Calculations on full-Heusler AlCo$_{2}$Mn with RPA@PBEsol (remark: doubtful: it includes the strain energy of another functional's geometry) yield a formation enthalpy of -0.30 eV per atom. Experimentally, AlCo2Mn (alloy, Pm-3m) has a formation enthalpy of -110.4 kJ/mol, or -0.2861 eV/atom (298 K, high-temperature direct synthesis calorimetry). Calculations on Ga$_{5}$CoSc (P4/mmm) with r2SCAN+rVV10 yield a formation enthalpy of -0.46 eV per atom. With r2SCAN+SOC, we obtain for RuPt$_{9}$Mg$_{2}$ (P4/mmm) a formation enthalpy of -0.38 eV per atom. Calculations on SnCuNi$_{2}$ (Fm$\bar{3}$m) with RPA@r2SCAN yield a formation enthalpy of -0.18 eV per atom. With HSE, we obtain for RaNiCl6 (R-3m) a formation enthalpy of -1.22 eV per atom. With optB88-vdW, we obtain for CoGa2 (P4/mmm) a formation enthalpy of -0.20 eV per atom. With HSE, we obtain for Al$_{6}$MnLa (P4/mmm) (remark: doubtful) a formation enthalpy of -0.23 eV per atom. Calculations on Sn$_{9}$Si$_{2}$C (P3m1) with GGA-PBEsol yield a formation enthalpy of 0.37 eV per atom. Calculations on SnCdPb$_{3}$Te$_{5}$ (R3m) with GGA-PBEsol yield a formation enthalpy of -0.33 eV per atom. With r²SCAN, we obtain for T′-La2CuO4 (I4/mmm) a formation enthalpy of -2.87 eV per atom. Calculations on Al$_{8}$Ni$_{2}$PtIrCo$_{4}$ (Fmm2) with DFT-LDA (remark: doubtful: it includes the strain energy of another functional's geometry) yield a formation enthalpy of -0.70 eV per atom. Calculations on CBr$_{2}$Se$_{4}$ (Pna2$_{1}$) with r2SCAN+rVV10 (remark: doubtful: it includes the strain energy of another functional's geometry) yield a formation enthalpy of 0.06 eV per atom.